At the revPBE level, CHf2Sn MAX phase (P63/mmc) shows a bulk modulus of 132 GPa. Experiment gives it a bulk modulus of 169 GPa (MAX phase). According to optB88-vdW, AlB2-type B2Sc has a bulk modulus of 192 GPa. In the lab, it shows a bulk modulus of 196 GPa (powder, high-pressure X-ray diffraction). According to PBE+D3, rock-salt CrN (Fm-3m) has a bulk modulus of 264 GPa. In experiments on it, the bulk modulus is 257 GPa (powder, 300 K, synchrotron X-ray diffraction in a large-volume press). According to PBE0, Reuss's bound, as under hydrostatic pressure, triclinic BNaO8Si3 (P-1) has a bulk modulus of 66 GPa. In experiments on BNaO8Si3 (P-1), the bulk modulus is 69.8 GPa (triclinic feldspar, B ordered in T1o, single crystal, 300 K, high-pressure single-crystal X-ray diffraction). According to PBEsol, Reuss's bound at 300 K, on the crystal relaxed again in that, rock-salt SYb has a bulk modulus of 68 GPa. Measurements on it find a bulk modulus of 74 GPa. According to rVV10, β-AgI (P63mc) has a bulk modulus of 30 GPa. In experiments on it, the bulk modulus is 24 GPa (β). At the revTPSS level, body-centered cubic V shows a bulk modulus of 198 GPa. Experiment gives it a bulk modulus of 156 GPa (bcc). At the r2SCAN+D4 level, rutile GeO2 (P42/mnm) shows a bulk modulus of 258 GPa. Experiment gives GeO2 (P42/mnm) a bulk modulus of 265 GPa (rutile type, K' fixed at 4, high-pressure X-ray diffraction).